First-principles data

Crystal  Symmetry  System  Functional  Result  experimental value
rhombohedral AlGa₂In₂As₅  R3m  (0001) plane strained biaxially by +1%  GGA-PBEsol  lattice constant a 4.168 Å; lattice constant c 50.42 Å; density 5.060 g/cm³; mean distance to the nearest neighbour 2.505 Å; shortest distance from As to its first shell of neighbours 2.447 Å; longest distance from As to its first shell of neighbours 2.635 Å  -
monoclinic IrTiSi₂  P2₁/m  +0.75% axial strain in the [001] direction  GGA-PBEsol  lattice constant a 4.636 Å; lattice constant b 3.979 Å; lattice constant c 6.151 Å; density 8.794 g/cm³; mean distance to the nearest neighbour 2.427 Å; shortest distance from Ti to its first shell of neighbours 2.431 Å  -
monoclinic Bi₂Se₃O₁₀  C2/c  (001) plane strained biaxially by -1.2%  GGA-PBE  lattice constant a 15.97 Å; lattice constant b 7.787 Å; lattice constant c 8.140 Å; density 5.752 g/cm³; mean distance to the nearest neighbour 1.788 Å; shortest distance from Bi to its first shell of neighbours 2.246 Å  Bi2Se3O10 (C2/c): b = 7.438 Å (single crystal, 173 K, single-crystal X-ray diffraction, on the paper's own axes)
rhombohedral Ge₂BiSbTe₅  R3m  -  rev-vdW-DF2  lattice constant a 4.260 Å; lattice constant c 53.77 Å; density 6.566 g/cm³; mean distance to the nearest neighbour 2.966 Å  -
FeSiO3  C2/c  no spin  GGA-PBEsol  lattice constant a 11.15 Å; lattice constant b 8.129 Å; lattice constant c 5.406 Å; density 4.090 g/cm³; mean distance to the nearest neighbour 1.681 Å  FeSiO3 (phase not stated): density = 3.97 g/cm³ (298 K)
orthorhombic GaIn₂P₃  Imm2  +0.8% axial strain in the [010] direction  GGA-PBEsol  lattice constant a 4.042 Å; lattice constant b 12.24 Å; lattice constant c 5.720 Å; density 4.602 g/cm³; mean distance to the nearest neighbour 2.423 Å; shortest distance from In to its first shell of neighbours 2.529 Å  -
half-Heusler TiNiSn  F-43m  -  GGA-PBEsol  lattice constant a 5.870 Å; density 7.399 g/cm³; mean distance to the nearest neighbour 2.542 Å  a = 5.931 Å (half-Heusler, synchrotron powder XRD), density = 7.14 g/cm³ (AgAsMg type, powder, X-ray density)
trigonal PtSnTaS₆  P3m1  at 1 gigapascals  rev-vdW-DF2  lattice constant a 3.527 Å; lattice constant c 16.57 Å; density 6.391 g/cm³; mean distance to the nearest neighbour 2.482 Å; shortest distance from Sn to its first shell of neighbours 2.550 Å; longest distance from Sn to its first shell of neighbours 2.551 Å  -
trigonal Al₁₀MoW  P312  -  GGA-PBE  lattice constant a 4.911 Å; lattice constant c 8.877 Å; density 4.922 g/cm³; mean distance to the nearest neighbour 2.752 Å; shortest distance from Al to its first shell of neighbours 2.747 Å; longest distance from Al to its first shell of neighbours 2.881 Å  -
hexagonal Ni2In  P63/mmc  at 2 GPa  r2SCAN meta-GGA  lattice constant a 4.252 Å; lattice constant c 5.165 Å; density 9.536 g/cm³; mean distance to the nearest neighbour 2.497 Å; shortest distance from Ni to its first shell of neighbours 2.455 Å; longest distance from Ni to its first shell of neighbours 2.774 Å  Ni2In (NiAs type, P63/mmc) at ambient pressure: a = 4.18, c = 5.15 Å (composition may deviate from nominal)
trigonal MoWTe₄  P3̄m1  -  rev-vdW-DF2  lattice constant a 3.549 Å; lattice constant c 28.21 Å; density 8.528 g/cm³; mean distance to the nearest neighbour 2.741 Å  -
monoclinic Sn₂PbBaS₄  C2/m  (010) plane strained biaxially by +0.5%  GGA-PBEsol  lattice constant a 13.95 Å; lattice constant b 4.190 Å; lattice constant c 7.438 Å; density 5.522 g/cm³; mean distance to the nearest neighbour 2.853 Å; shortest distance from Pb to its first shell of neighbours 2.955 Å  -
monoclinic ReMoS₂Se₂  Pm  (001) plane strained biaxially by -2.4%  PBE+D3(BJ)  lattice constant a 5.484 Å; lattice constant b 3.071 Å; lattice constant c 12.71 Å; density 7.824 g/cm³; mean distance to the nearest neighbour 2.423 Å; shortest distance from Se to its first shell of neighbours 2.509 Å  -
hexagonal AlHf₄N₃  P6₃/mmc  (0001) plane strained biaxially by +1.5%  GGA-PBE  lattice constant a 3.244 Å; lattice constant c 24.55 Å; density 11.62 g/cm³; mean distance to the nearest neighbour 2.346 Å; shortest distance from Al to its first shell of neighbours 2.949 Å; longest distance from Al to its first shell of neighbours 3.244 Å  -
NbMoSe4  P-6m2  +0.75% biaxial strain in the (0001) plane  rev-vdW-DF2  lattice constant a 3.402 Å; lattice constant c 12.88 Å; density 6.491 g/cm³; mean distance to the nearest neighbour 2.577 Å; shortest distance from Nb to its first shell of neighbours 2.597 Å; longest distance from Nb to its first shell of neighbours 2.597 Å  -
BaCaSb4  Pm  -2% biaxial strain in the (100) plane  GGA-PBEsol  lattice constant a 4.838 Å; lattice constant b 4.232 Å; lattice constant c 9.082 Å; density 6.085 g/cm³; mean distance to the nearest neighbour 3.071 Å; shortest distance from Sb to its first shell of neighbours 2.920 Å  -
orthorhombic Zr₂O₃S  Pmm2  (001) plane strained biaxially by -1%  GGA-PBE  lattice constant a 3.917 Å; lattice constant b 7.173 Å; lattice constant c 7.191 Å; density 4.315 g/cm³; mean distance to the nearest neighbour 2.095 Å; shortest distance from S to its first shell of neighbours 2.573 Å  -
orthorhombic zirconium titanate  Cmmm  (100) plane strained biaxially by +1.6%  GGA-PBEsol  lattice constant a 6.591 Å; lattice constant b 6.814 Å; lattice constant c 3.157 Å; density 4.757 g/cm³; mean distance to the nearest neighbour 1.994 Å; shortest distance from Ti to its first shell of neighbours 1.948 Å  unstrained ZrTiO4 (orthorhombic, Pbcn): density = 5.15 g/cm³ (theoretical density from unit cell)
monoclinic InScN₂  C2/m  (001) plane strained biaxially by +1%  GGA-PBEsol  lattice constant a 14.25 Å; lattice constant b 3.280 Å; lattice constant c 6.372 Å; density 6.468 g/cm³; mean distance to the nearest neighbour 2.258 Å; shortest distance from In to its first shell of neighbours 2.300 Å  -
rhombohedral BiSbSe₃  R3m  at 8 gigapascals  GGA-PBEsol  lattice constant a 3.896 Å; lattice constant c 26.34 Å; density 8.167 g/cm³; mean distance to the nearest neighbour 2.781 Å; mean distance from the Se site to its 6 nearest neighbours 2.785 Å  -
orthorhombic SbNbCl₄I₄  Imm2  -  PBE+D3(BJ)  lattice constant a 8.425 Å; lattice constant b 8.997 Å; lattice constant c 8.396 Å; density 4.509 g/cm³; mean distance to the nearest neighbour 2.580 Å  -
monoclinic Hg₂CdTe₃  Cm  -  GGA-PBEsol  lattice constant a 7.960 Å; lattice constant b 13.79 Å; lattice constant c 7.957 Å; density 7.231 g/cm³; mean distance to the nearest neighbour 2.810 Å; β of the conventional cell 109.5 °  -
AlN  F-43m  -1% biaxial strain in the (111) plane  GGA-PBE  lattice constant a 4.382 Å; density 3.235 g/cm³; mean distance to the nearest neighbour 1.895 Å; shortest distance from N to its first shell of neighbours 1.895 Å; longest distance from N to its first shell of neighbours 1.905 Å; strain normal to the (111) plane 0.350 %  unstrained AlN (P63mc): density = 3.255 g/cm³ (ceramic, 98-99.8% purity); unstrained AlN (zincblende, F-43m): a = 4.38 Å (298 K)
orthorhombic dimolybdenum carbide  Pbcn  -1.5% axial strain in the [100] direction  GGA-PBE  lattice constant a 4.676 Å; lattice constant b 6.082 Å; lattice constant c 5.241 Å; density 9.085 g/cm³; mean distance to the nearest neighbour 2.097 Å; shortest distance from Mo to its first shell of neighbours 2.097 Å  Mo2C (Pbcn): a = 4.731 Å (powder XRD, on the paper's own axes); unstrained Mo2C (orthorhombic, Pbcn): density = 9.18 g/cm³ (298 K)
Ru4Pt2NiAl7  P4mm  -0.8% uniaxial strain along [110]  r2SCAN meta-GGA  lattice constant a 3.010 Å; lattice constant c 20.51 Å; density 9.310 g/cm³; mean distance to the nearest neighbour 2.540 Å; shortest distance from Pt to its first shell of neighbours 2.603 Å; longest distance from Pt to its first shell of neighbours 3.010 Å  -
trigonal SnSi₅C₆  P3m1  +1.5% axial strain in the [0001] direction  GGA-PBEsol  lattice constant a 3.155 Å; lattice constant c 15.81 Å; density 4.036 g/cm³; mean distance to the nearest neighbour 1.914 Å; shortest distance from Si to its first shell of neighbours 1.859 Å; longest distance from Si to its first shell of neighbours 1.930 Å  -
monoclinic Ge₆SiC₅  Cm  at 12 gigapascals  r2SCAN meta-GGA  lattice constant a 11.51 Å; lattice constant b 3.008 Å; lattice constant c 9.412 Å; density 5.873 g/cm³; mean distance to the nearest neighbour 1.868 Å; shortest distance from C to its first shell of neighbours 1.485 Å  -
tetragonal potassium hexafluorobismuthate  P4₂/mcm  at 2 gigapascals  GGA-PBEsol  lattice constant a 5.317 Å; lattice constant c 9.304 Å; density 4.571 g/cm³; mean distance to the nearest neighbour 2.072 Å; shortest distance from F to its first shell of neighbours 2.006 Å; longest distance from F to its first shell of neighbours 2.026 Å  -
monoclinic ZnMgO₂  Cm  +2.4% axial strain in the [010] direction  r2SCAN meta-GGA  lattice constant a 10.69 Å; lattice constant b 3.310 Å; lattice constant c 8.866 Å; density 4.249 g/cm³; mean distance to the nearest neighbour 1.970 Å; shortest distance from Zn to its first shell of neighbours 1.979 Å  -
hexagonal MoZrN₂  P6̄m2  at 2.5 gigapascals  GGA-PBEsol  lattice constant a 2.969 Å; lattice constant c 5.553 Å; density 8.430 g/cm³; mean distance to the nearest neighbour 2.171 Å; shortest distance from Mo to its first shell of neighbours 2.135 Å; longest distance from Mo to its first shell of neighbours 2.135 Å  -
tetragonal NbZr₂HfO₈  P4̄m2  -  GGA-PBEsol  lattice constant a 3.564 Å; lattice constant c 10.21 Å; density 7.446 g/cm³; mean distance to the nearest neighbour 2.062 Å; shortest distance from Nb to its first shell of neighbours 2.041 Å; longest distance from Nb to its first shell of neighbours 2.041 Å  -
orthorhombic NbVO₄  Cmmm  -4.5% axial strain in the [100] direction  GGA-PBEsol  lattice constant a 6.272 Å; lattice constant b 6.600 Å; lattice constant c 3.052 Å; density 5.463 g/cm³; mean distance to the nearest neighbour 1.953 Å; shortest distance from O to its first shell of neighbours 1.939 Å  -